formula, space group, system, theory, remark, formation energy [eV/atom], experimental value
TbPdC2 (terbium palladium carbide), Amm2, -, PBEsol, -, -0.2, -
Zr-Cr-Ag compound Zr2CrAg, P4/mmm, -, HSE06, doubtful: it includes the strain energy of another functional's geometry, 0.3, -
LaPtBiO, P4/nmm, -, MACE-MPA-0 (machine-learned potential), doubtful: it relaxed to a cell whose proportions differ from the given one's by over 8%, -1.7, -
Sr2Pt3LiAs4 (strontium platinum lithium arsenide), P-4m2, -, HSE06, -, -0.9, -
Ge2S3Se, Pm, -, HSE06+D3(BJ), doubtful: it includes the strain energy of another functional's geometry, -0.3, -
Sc-Fe-Pd compound Sc4FePd, P4/mmm, -, PBEsol, -, -0.3, -
Ti2NbMoS8, Pmm2, -, r2SCAN+rVV10, -, -1.3, -
GeS, P21/m, -, r2SCAN+rVV10, -, -0.3, GeS (Pnma): formation enthalpy = -69 kJ/mol (298 K)
Zr5Se8Te2, P3m1, -, MACE-MPA-0 (machine-learned potential), doubtful: it includes the strain energy of another functional's geometry, -1.2, -
V2WSe4Te2, P3m1, ferromagnetic order, rev-vdW-DF2, -, -0.5, -
BaNiSi (barium nickel silicide), P2_13, -, PBEsol, -, -0.5, -
MgTiO3 (magnesium titanium oxide), I4/m, -, SevenNet-0 (machine-learned potential), -, -2.9, MgTiO3 (R-3): formation enthalpy = -1571.1 kJ/mol (298 K)
PdPtAgZn, I4/mmm, -, vdW-DF2, -, -0.3, -
C8H5ClAs4, P-1, -, PET-OMat-S+D3(BJ) (machine-learned potential), doubtful: it relaxed to a cell whose proportions differ from the given one's by over 8%, 0.3, -
TaNbInSi (tantalum niobium indium silicide), P-3m1, -, PBEsol, -, 0.0, -
Sb2S2Se, Immm, -, HSE06, doubtful: it includes the strain energy of another functional's geometry, -0.1, -
Sr2Pd4As3Sb, P-4m2, -, PET-MAD-S 1.6 (machine-learned potential), -, -0.8, -
TaVIr2, I4mm, -, r2SCAN+rVV10, doubtful: it includes the strain energy of another functional's geometry, -0.6, -
Sr2NiCuP2 (strontium nickel copper phosphide), P-6m2, -, MS0, -, -0.8, -
rock-salt InAs, Fm-3m, -, MS0, -, 0.0, InAs (F-43m): formation enthalpy = -58.6 kJ/mol (298 K)
Ge6H16O4P2, P-1, -, SevenNet-l3i5+D3(BJ) (machine-learned potential), -, -0.3, -
SnGeSi3, Imm2, -, PET-OMat-S (machine-learned potential), -, 0.1, -
Ti-V-Au compound Ti2VAu, Ama2, -, vdW-DF3-opt1, -, -0.3, -
Nb-Ta compound NbTa, Cmmm, -, RPA@r2SCAN, -, 0.0, -
NiCo2SiO4, Fmm2, -, optB88-vdW, doubtful: it includes the strain energy of another functional's geometry, -1.4, -
BaPdO3 (barium palladium oxide), P6_3/mmc, -, PBEsol, -, -1.5, -
LaScSi (lanthanum scandium silicide), I4/mmm, -, PBEsol, -, -0.6, -
Ag-Au-In compound Ag3AuIn8, I4/m, -, BEEF-vdW, doubtful: it includes the strain energy of another functional's geometry, 0.0, -
BaCaHgP2 (barium calcium mercury phosphide), Cmc2_1, -, SG4, -, -0.9, -
LaSeO, Cmce, -, vdW-DF, -, -2.8, -
Cr-Au compound CrAu5, C2/m, -, PET-OMat-S (machine-learned potential), -, 0.0, -
CaO, Pm-3m, -, PBEsol, -, -2.6, "CaO (Fm-3m): formation enthalpy = -635 kJ/mol, or -3.29 eV/atom (298 K, Kubaschewski thermochemical tables)"